Calculated properties

* TaAgS₂ (tantalum silver sulfide) [P6₃/mmc, hexagonal], neutral tantalum vacancy defect, supercell of 32 atoms: HSE06 (remark: doubtful) total spin magnetic moment of the cell 1 Bohr magnetons
* La-Y-Al compound LaYAl₂ [P4/mmm, tetragonal], lead on the aluminum site, 1 in every 16 substituted: r2SCAN+SOC substitution energy -0.3 eV
* strontium nitride hydride [Fd-3m, cubic]: PBEsol shear modulus (VRH average) 34.23 GPa, Hill Young's modulus EH 82.70 GPa, single-crystal elastic constant C11 91.39 GPa, single-crystal elastic constant C12 25.11 GPa, single-crystal elastic constant C44 34.98 GPa, Poisson's ratio (Hill) 0.208
* dizirconium silicide [I4/mcm, tetragonal], zinc on the zirconium site, 1 in every 16 substituted: optB88-vdW mean density of states in a window of roughly ±0.4 eV centred on EF 0.670 states/eV per atom
* V-Pd compound VPd, (001) film, around 12 angstroms thick, outermost palladium swapped out for silver: r2SCAN (remark: doubtful) mean density of states in a window of roughly ±0.2 eV centred on EF 1.125 states/eV per atom
* Ni-Cu compound Ni₇Cu₂ [P-31m, trigonal], (11-20) face, 4.3 Å slab: r2SCAN mean density of states in a window of roughly ±0.2 eV centred on EF 0.947 states/eV per atom, electron spin polarization in an energy window around EF -67.60 %, highest spin moment of any atom 0.886 Bohr magnetons
* calcium fluoride [Pnma, orthorhombic]: PBEsol V/N 12 Å3/atom [experiment: CaF2 (Fm-3m): volume = 13.50 Å³/atom (100 K, diffraction)]
* Ru-Co-Al compound Ru₃CoAl₄, (100) film, ≈8-Å-thick layer, film plane {110} in the underlying cubic frame, outermost Al exchanged for Ni: HSE06 theoretical band-gap energy 0.0 eV